| Crystal | Space group | Case | Method | Remark | Result | lab value |
|---|---|---|---|---|---|---|
| AlBNP | Pmc2$_1$, No. 26 | +2% biaxial strain in the (001) plane | DFT-PBEsol | - | strain energy per atom 9.237 meV per atom; average in-plane normal stress (+ tensile, − compressive) 6.190 GPa | - |
| SrMgAgSn2 | I-4m2 | - | hybrid DFT (HSE06) | - | B$_0$ 48 GPa | - |
| A15 AuZr$_3$ | Pm$\bar{3}$n, No. 223 | - | DFT (r2SCAN) | without LO-TO splitting | highest optical phonon frequency at Γ 236 1/cm | - |
| CuCdY | I4mm, No. 107 | - | PET-OMAD-S (machine-learned potential) | without LO-TO splitting | highest optical phonon frequency at Γ 163 1/cm | - |
| Al$_4$BP$_4$Sb | R3m, No. 160 | at 3 GPa | DFT-PBEsol | - | average volume per atom 19 Å^3/atom | - |
| ordered In$_{0.6}$Al$_{0.4}$As$_{0.2}$Sb$_{0.8}$ | R3m, No. 160 | -1% biaxial strain in the (10-10) plane | hybrid DFT (HSE06) | - | computed electronic band gap 0.3 eV | - |
| CoV | Pm$\bar{3}$m, No. 221 | - | BLYP | - | near-Fermi-level density of states (DOS, window half-width ≈ 0.2 eV) 1.038 states/eV per atom; mean Fermi speed 2.602 10⁵ m/s; spin polarization near E$_F$ 74.38 %; largest atomic spin magnetic moment 1.223 μ_B | - |
| NiMn | R-3m | - | DFT (r2SCAN) | - | average volume per atom 12 Å^3/atom | NiMn (P4/mmm): volume = 11.89 Å³/atom (diffraction) |
| Pd$_2$Mg$_3$Ca$_2$ | C2/m, No. 12 | +2% biaxial strain in the (001) plane | PET-OMat-S (machine-learned potential) | - | strain energy per atom 3.515 meV per atom; average in-plane normal stress (+ tensile, − compressive) 1.176 GPa | - |
| Sr6Bi3IBr2 | C2/m | +4.5% biaxial strain in the (001) plane | hybrid DFT (HSE06) | - | computed minimum direct band gap 1.378 eV; strain energy per atom 21.43 meV per atom; average in-plane normal stress (+ tensile, − compressive) 1.836 GPa | - |
| Al$_2$NaS$_3$I | Cm, No. 8 | on the lattice of AgAl2S3I | DFT (r2SCAN) | - | frequency of the lowest Γ-point optical mode (negative values denote imaginary frequencies) 27.49 1/cm; average high-frequency dielectric constant 3.933; orientationally averaged refractive index in the long-wavelength limit 1.983 | - |
| SnCa$_2$Se$_3$ | P$\bar{3}$m1, No. 164 | - | DD-r2SCANH | - | computed electronic band gap 2.1 eV | - |
| RbC$_2$N$_2$Br | C2/m, No. 12 | -0.75% biaxial strain in the (001) plane | DSH | - | computed electronic band gap 9.4 eV | - |
| Pt$_2$YSc | Amm2, No. 38 | - | DFT-PBEsol | - | near-Fermi-level density of states (DOS, window half-width ≈ 0.2 eV) 0.709 states/eV per atom; mean Fermi speed 4.146 10⁵ m/s; Voigt–Reuss–Hill shear modulus 35.85 GPa; Young's modulus E in the Hill approximation 97.76 GPa; Drude plasma energy ħω_p averaged over directions 4.550 eV; direction-averaged ρλ 12.11 10⁻¹⁶ Ω m² | - |
| ordered ZrNbAl$_{0.5}$Ga$_{0.5}$ | Cmcm, No. 63 | - | hybrid DFT (HSE06) | - | computed electronic band gap 0.0 eV | - |
| ordered Sn$_{0.25}$Si$_{0.75}$ | P$\bar{4}$m2, No. 115 | at 1 GPa | PET-MAD-S 1.6 (machine-learned potential) | - | average volume per atom 23 Å^3/atom | - |
| ordered Mg$_{0.2}$Cd$_{0.8}$S$_{0.2}$Se$_{0.8}$ | R3m, No. 160 | - | DFT (r2SCAN) | - | average volume per atom 28 Å^3/atom | - |
| Ti$_2$SiC | P4/mmm, No. 123 | - | LDA (VWN) | - | computed electronic band gap 0.0 eV | - |
| SnCsSbBr$_6$ | P312, No. 149 | - | DFT (r2SCAN) | - | lattice parameter a 7.498 Å; lattice parameter c 8.083 Å; volumetric mass density 3.598 g cm⁻³; avg. NN distance r$_{NN}$ 2.936 Å | - |
| ordered Cs$_{0.5}$Rb$_{0.5}$AuH$_3$ | I$\bar{4}$m2, No. 119 | - | optPBE-vdW | - | m$_h$* (harmonic average over directions) 0.533 mₑ; Voigt–Reuss–Hill shear modulus 8.40 GPa; Young's modulus E in the Hill approximation 21.12 GPa; highest zone-center phonon frequency of the computed cell 1929 1/cm; alloy formation enthalpy from the I4/mmm parent compounds CsAuH$_3$ and RbAuH$_3$ 4.517 meV per atom; Poisson's ratio (Hill) 0.257 | - |
| YScPdCu | F-43m | - | r2SCAN+D3(BJ)-ATM | - | near-Fermi-level density of states (DOS, window half-width ≈ 0.2 eV) 0.670 states/eV per atom; mean Fermi speed 5.428 10⁵ m/s | - |
| PbLi$_2$GeS$_4$ | I$\bar{4}$2m, No. 121 | +1.2% uniaxial strain along [001] | hybrid DFT (HSE06) | - | computed minimum direct band gap 3.066 eV | - |
| InZn | P6$_3$/mmc, No. 194 | - | hybrid DFT (HSE06) | - | average volume per atom 22 Å^3/atom | - |
| AgIrHf$_4$ | P4/mmm, No. 123 | - | DFT (r2SCAN) | - | average volume per atom 20 Å^3/atom | - |